Calculated properties

| compound | space group | method | result | lab value |
|---|---|---|---|---|
| cubic Laves phase LaAl2 | Fd-3m | r2SCAN+D4 | energy of formation -0.54 eV/atom | formation enthalpy = -151 kJ/mol (cubic, 298 K) |
| FeB-type lanthanum monosilicide | - | GGA-PBE | lattice constant a 8.460 Å; lattice constant b 4.008 Å; lattice constant c 6.059 Å | a = 8.392, b = 3.999, c = 6.062 Å (X-ray diffraction, on the paper's own axes) |